With AM05, we obtain for CuSrBaAs2 (Cmc2_1) ([001]–[010] shear strain: +1.5%) a DOS near EF (about ±0.2 eV) of 0.629 states/eV per atom, a strain energy of 0.401 meV/atom and a shearing stress (τ) of 0.311 GPa.
Calculations on ThCdK2Te3S (Pm) with GGA-PBEsol yield a ΔEf of -1.04 eV atom⁻¹.
Calculations on Cu3Mo (P4/mmm) with GGA-PBEsol yield a cell volume per atom of 12.3 Å³/atom.
Calculations on ScYZnSSe3 (P1) (with the lattice vectors of ZnScInSSe3) with mBJ yield a calculated direct band gap of 2.759 eV.
With r2SCAN+SOC, we obtain for plumbous oxide (P4_2/mnm) a cell volume per atom of 19.3 Å³/atom. In the lab, PbO (P4/nmm) shows a volume of 19.83 Å³/atom (295 K, diffraction).
Calculations on Mg2CdHg4Se7 (R3m) with PET-OMat-S+D3(BJ) (machine-learned potential) yield a bulk elastic modulus of 48 GPa.
Calculations on SnRuNb6 (Pm-3) with PET-MAD-S 1.6 (machine-learned potential) yield a bulk elastic modulus of 149 GPa.
Calculations on Au3Li3H4F2 (Cm) with HSE (remark: doubtful: the cell and its end members may not have kept one structure) yield a mixing enthalpy with respect to R-3m LiAuH2 and R-3m LiAuF2 of -61.22 meV/atom.